{"compound": "Pu2CN4", "space_group": "P-3m1", "method": "r2SCAN meta-GGA", "calculated lowest direct bandgap [eV]": 0.45}
{"compound": "In2Sr2O5", "space_group": "C2/m", "system": "point defect Mn_{In}, in the growth that favours it most", "method": "r2SCAN with HSE06 band edges", "remark": "further charges may be stable", "formation energy (charge +1, Fermi level at VBM) [eV]": -0.87, "formation energy (charge 0, Fermi level at VBM) [eV]": 0.96}
{"compound": "BaGaBO3F2", "space_group": "P63/m", "system": "point defect O_{F}, in the growth that favours it most", "method": "r2SCAN with HSE06 band edges", "formation energy (charge +2, Fermi level at VBM) [eV]": -0.44}
{"compound": "LaTaO4", "space_group": "I41/a", "system": "electrons", "method": "HSE06+SOC", "900 K Seebeck coefficient when doped to 1e+18 carriers per cubic centimeter [uV/K]": -816, "900 K Seebeck coefficient when doped to 1e+19 carriers per cubic centimeter [uV/K]": -618, "900 K Seebeck coefficient when doped to 1e+20 carriers per cubic centimeter [uV/K]": -420, "900 K Seebeck coefficient when doped to 1e+21 carriers per cubic centimeter [uV/K]": -220}
{"compound": "LaOI", "space_group": "P4/nmm", "method": "GW (G₀W₀@r2SCAN)", "calculated energy band gap [eV]": 5.56, "measured": "band gap 4.82 eV (powder, diffuse reflectance)"}
{"compound": "HgNaKBr4", "space_group": "P21/m", "method": "r2SCAN+rVV10", "principal EFG component V_zz at the Hg site [×10²¹ V/m²]": 10.2, "EFG asymmetry (Hg)": 0.59, "magnitude of the Hg quadrupole coupling constant [MHz]": 95.1, "highest nuclear quadrupole resonance frequency of mercury [MHz]": 50.2}
{"compound": "Al4Zr3C6", "space_group": "R-3m", "system": "conduction electrons", "method": "r2SCAN+SOC", "remark": "The undoped crystal's own electrons and holes change the coefficient by 10 μV/K or more up to 10²¹ per cm³ at 300 K, up to 10²¹ at 600 K and up to 10²¹ at 900 K, and the second set's often at heavier doping and lower temperature too. Those values, of which some even have their sign reversed, hang on the overlap, and on giving electrons and holes the same relaxation time. r2SCAN can close a real gap. HSE06 gives these bands no gap", "600 K Seebeck coefficient when doped to 1e+18 carriers per cubic centimeter [uV/K]": 4, "600 K Seebeck coefficient when doped to 1e+19 carriers per cubic centimeter [uV/K]": 4}
{"compound": "As2TeSe2", "space_group": "C2/m", "system": "point defect Mn_{As}, site 4i at 0.3 0 0.86", "method": "r2SCAN+rVV10 with HSE06 band edges", "remark": "further charges may be stable", "ε(0/+) − E_v [eV]": 0.23, "E_c − ε(0/+) [eV]": 0.77, "ε(−/0) − E_v [eV]": 0.36, "E_c − ε(−/0) [eV]": 0.63}
{"compound": "CdZnTe2(001) covered by IrO2", "method": "r2SCAN with HSE06 band edges", "remark": "this method failed a lab check: a barrier's change between two contacts on one III–V crystal; this method failed a lab check: a barrier's change between two nitrides or other such compounds on Si or Ge", "electron Schottky barrier [eV]": 1.06, "hole Schottky barrier [eV]": 0.42}
{"compound": "AuLa4AsTe2", "space_group": "P2/m", "system": "197Au Mössbauer spectrum", "method": "r2SCAN+rVV10", "gold quadrupole splitting Δ [mm/s]": -2.15, "principal EFG component V_zz at the Au site [×10²¹ V/m²]": -18.9, "EFG asymmetry (Au)": 0.67}
{"compound": "Au2La2Sr", "space_group": "P4/mbm", "method": "r2SCAN meta-GGA", "principal EFG component V_zz at the Au site [×10²¹ V/m²]": 14.8, "EFG asymmetry (Au)": 0.30, "magnitude of the Au quadrupole coupling constant [MHz]": 195, "highest nuclear quadrupole resonance frequency of gold [MHz]": 99.1}
{"compound": "AuPd2Y3", "space_group": "P21/m", "method": "r2SCAN meta-GGA", "principal EFG component V_zz at the Au site [×10²¹ V/m²]": -18.3, "EFG asymmetry (Au)": 0.68, "magnitude of the Au quadrupole coupling constant [MHz]": 243, "highest nuclear quadrupole resonance frequency of gold [MHz]": 130}